Computed values

Formula & Symmetry & System & experimental value & Functional & Result \\
\hline
triclinic SnZrSiGeO7 & P1 & - & - & HSE03 & computed minimum direct band gap 3.962 eV; Hill shear modulus 58.12 GPa; E_VRH 148.7 GPa; Poisson's ratio from the Hill-averaged bulk and shear moduli 0.279; longitudinal sound speed in the polycrystalline material 6.290 km s⁻¹; transverse acoustic velocity v_T in polycrystalline form 3.483 km s⁻¹ \\
monoclinic AgGaSeTe & Cc & 3 GPa & - & HLE17 & computed minimum direct band gap 1.111 eV \\
MgZn4O5 & I-4m2 & - & Zn0.8Mg0.2O (alloy, Fm-3m): smallest direct gap 4.73 eV (film, abstract says band gap) & PBE0-1/3+SOC & computed minimum direct band gap 4.339 eV \\
rhombohedral CdZn3Te4 & R3m & ε_[11-20] = +3%, uniaxial & - & GW (G0W0 from r²SCAN) & computed minimum direct band gap 2.031 eV \\